With r2SCAN meta-GGA, we obtain for AlSb (aluminum antimonide) (P4/mmm) (remark: doubtful) a density of states within about 0.2 eV of the Fermi energy of 0.443 states/eV per atom and a mean Fermi velocity ⟨v_F⟩ of 9.910 10⁵ m/s.

With DFT (PBEsol), we obtain for Al3InO6 (R3) a volume per atom of 9.5 Å³/atom.

With rSCAN, we obtain for MoTi2NbC4 (Cmm2) a density of states within about 0.2 eV of the Fermi energy of 0.750 states/eV per atom.

Calculations on PdNiMn2 (Pmmm) (using the Mn2PtPd cell parameters) with r2SCAN meta-GGA yield a density of states within about 0.4 eV of the Fermi energy of 0.414 states/eV per atom and a largest local spin magnetic moment μ_spin of 4.091 Bohr magnetons.

With r2SCAN+rVV10, we obtain for Sc2PbB2O7 (R32) a calculated energy gap of 4.53 eV.

Calculations on hexagonal zinc telluride (P63mc) (4 GPa) with MACE-MPA-0 (machine-learned potential) yield a volume per atom of 27.8 Å³/atom. Measurements on ZnTe (P63mc) at ambient pressure find a volume of 27.59 Å³/atom (diffraction).

With DFT (PBEsol), we obtain for orthorhombic PtSi (Pnma) (+2% biaxial strain in the (001) plane, other dimensions held) a density of states within about 0.2 eV of the Fermi energy of 0.237 states/eV per atom, a strain energy per atom of 14.97 meV atom⁻¹ and an average in-plane normal stress (+ tensile, − compressive) of 7.631 GPa.

Calculations on SbWAs3 (R-3c) with DFT (PBEsol) yield a mass per unit volume of 8.495 g/cm^3, an avg. NN distance r_NN of 2.553 Å, a cell parameter a of 7.117 Å, a lattice constant c of 14.18 Å and a mean distance d_avg of the 11 nearest atoms from the Sb site of 3.159 Å.

Calculations on Mo3WSeTe7 (P3m1) (uniaxial strain ε = -3% along [11-20]) with rev-vdW-DF2 (remark: doubtful) yield a strain energy per atom of 9.705 meV atom⁻¹.

With rigid-ion Morse (force field), we obtain for MgSiO3 (magnesium metasilicate) (C2/m) (under biaxial strain of +3% in the (100) plane) a volume per atom of 10.4 Å³/atom. In the lab, unstrained MgSiO3 (Pbca) shows a volume of 10.42 Å³/atom (diffraction).

With DFT (PBEsol), we obtain for Sc2YN3 (P-3m1) (under biaxial strain of -1.5% in the (0001) plane) a density of states within about 0.2 eV of the Fermi energy of 0.033 states/eV per atom, a strain energy per atom of 7.847 meV atom⁻¹ and an average in-plane normal stress (+ tensile, − compressive) of -6.860 GPa.

With r2SCAN meta-GGA, we obtain for Hf2SrBaO6 (Fm-3m) a ΔE relative to the P4/mmm ordered structure (33% unlike pairs) of 3.809 meV atom⁻¹.